| compound | space group | case | experiment | theory | remark | result |
|---|---|---|---|---|---|---|
| trigonal W₂VSe₄Te₂ | P3m1, trigonal | -3% biaxial strain in the (0001) plane | - | PBEsol+DMFT | - | calculated E_gap 0.00 eV |
| tetragonal K₃Na₂AuO₂Te | P4̄m2, tetragonal | - | - | HSE06 | - | cell volume per atom 27.0 Å3/atom |
| tetragonal Zn₄O₃S | I4̄2m, tetragonal | - | - | MACE-MPA-0 (machine-learned potential) | - | E_f -1.32 eV atom⁻¹ |
| orthorhombic CrSCl | Pmmn, orthorhombic | +1% biaxial strain in the (001) plane | - | rev-vdW-DF2 | - | length of lattice vector a 3.461 Å; lattice parameter b 4.775 Å; unit cell dimension c 7.237 Å; crystallographic density D_x 3.318 g/cm³; mean NN distance 2.368 Å; shortest Cl–neighbor distance in the first coordination shell 2.365 Å |
| monoclinic MgCd₂SSe₂ | Cm, monoclinic | - | - | r2SCAN | - | transverse elastic wave velocity in the polycrystal 1.917 km/s; elastic-constant Debye temperature T_D 214.9 K |
| C9H3Cl2NO2S | C2/c | - | - | rVV10 | - | calculated direct gap E_g,dir 2.552 eV |
| tetragonal In₃GaAs₃Sb | P4/mmm, tetragonal | - | - | r2SCAN | - | calculated E_gap 0.00 eV |
| tetragonal Ni₇AlGe₂ | I4/mmm, tetragonal | +1.5% biaxial strain in the (001) plane | - | PBEsol | - | DOS near E_F (about ±0.2 eV) 0.416 states/eV per atom; strain energy 2.500 meV atom⁻¹; average in-plane stress (σ_xx + σ_yy)/2 (tensile > 0) 2.213 GPa |
| hexagonal TiNiAl | P6₃/mmc, hexagonal | - | - | r2SCAN | - | E_f -0.52 eV atom⁻¹ |
| KYbS2 | P63/mmc | - | - | PBEsol | - | bulk modulus B 49 GPa |
| monoclinic AgCd₂InSe₄ | Cm, monoclinic | - | - | HSE06 | - | E_f -0.63 eV atom⁻¹ |
| rhombohedral RbBiSTe | R3m, rhombohedral | - | - | LDA | without LO-TO splitting | highest phonon wavenumber at q = 0 (without LO–TO splitting) 212 1/cm |
| tetragonal MnCu₃Zn₄ | P4/mmm, tetragonal | - | - | PBEsol | - | cell volume per atom 12.4 Å3/atom |
| Mn2AlB2 MAB phase | Cmmm | spins up-up-down | Mn2AlB2 (Cmmm): volume = 9.35 Å³/atom (diffraction) | PBEsol | - | cell volume per atom 8.8 Å3/atom |
| trigonal NbSi₅CGe₅ | P3m1, trigonal | - | - | vdW-DF3-opt1 | - | DOS near E_F (about ±0.4 eV) 0.396 states/eV per atom |
| rhombohedral Ba₂CuO₂F | R3̄m, rhombohedral | - | - | r2SCAN | - | E_f -2.58 eV atom⁻¹ |